Formula, Symmetry, System, Functional, Remark, Result, experiment
Ca2MgTe3, #164, -, r2SCAN, -, static dielectric constant κ 14, -
Ba3Ca3SeS5, #8, -, r2SCAN, -, mh* (harmonic average over directions) 0.592 m0; max. Γ phonon freq. (computed cell) 241.0 cm^-1; mixing energy relative to BaCaS2 and BaCaSe2 in the R-3m structure 3.985 meV/atom, -
orthorhombic platinum monosilicide, -, -1% strain applied along the [001] axis, HSE06, -, volume 15 Å3/atom, unstrained PtSi (Pnma): volume 14.95 Å³/atom (diffraction)
LiYLuF7, #38, -, PET-MAD-S 1.6+D3(BJ) (machine-learned potential), -, formation energy from the elements -4.0 eV atom⁻¹, -
Zr3Si4C7, #160, -, r2SCAN, -, conduction-band effective mass 0.57 m0, -
CaNi4AsP2, #123, -, HSE06, -, formation energy from the elements -0.6 eV atom⁻¹, -
AlGaTe3, #9, +1% biaxial strain parallel to (100), HSE12s, -, lowest zone-centre optic mode frequency (negative when imaginary) 37.48 cm^-1, -
ordered PbS0.5Te0.5, #166, -, r2SCAN, -, volume 31 Å3/atom, -
CaPr2S3, #164, -, PET-OMat-S (machine-learned potential), -, C44 55.47 GPa; isotropic Poisson ratio (VRH) 0.283; longitudinal wave speed cL in a polycrystal 4.921 km s⁻¹; polycrystalline transverse sound velocity 2.708 km s⁻¹; Debye temperature ΘD from the average sound velocity 310.9 K, -
La3RhAl3Ge2, P-62m, -, HSE06, -, N(E) within ~0.2 eV of EF 0.227 states/eV per atom, -
Ni2CuSn, I4/mmm, "+2% biaxial strain in the (001) plane, other dimensions held", HSE06, doubtful: it relaxed to a cell whose proportions differ from the given one's by over 8%, lowest zone-centre optic mode frequency (negative when imaginary) 138.7 cm^-1, -
AgPdZn2, #123, -, PBEsol, -, N(E) within ~0.2 eV of EF 0.328 states/eV per atom; C11 210.6 GPa; C12 71.87 GPa; C13 140.2 GPa; C33 137.7 GPa; C44 80.02 GPa, -
α-vanadia, -, -1% biaxial strain parallel to (001), r2SCAN, -, lattice constant a 3.506 Å; unit-cell edge length b 11.40 Å; c 4.466 Å; density ρ 3.383 g cm⁻³; average nearest-neighbour interatomic distance 1.682 Å; minimum first-shell coordination distance d_min of O 1.572 Å, "V2O5 (Pmmn): a = 11.493, b = 3.562, c = 4.369 Å (powder X-ray diffraction, on the paper's own axes); unstrained V2O5 (Pmmn): density 3.357 g/cm³"
PtAl5, #164, -, LDA, -, volume 16 Å3/atom, -
chalcopyrite CdSnP2, I-42d, +4.5% shear strain between [110] and [001], MACE-MPA-0 (machine-learned potential), without LO-TO splitting, maximum zone-center phonon frequency (no LO-TO splitting) 315 cm^-1, -
Ga7AlN5As3, #156, -4.5% biaxial strain parallel to (0001), HSE06, -, "N(E) within ~0.4 eV of EF 0.061 states/eV per atom; strain energy Es 54.98 meV/atom; average in-plane normal stress (+ tensile, − compressive) -14.04 GPa", -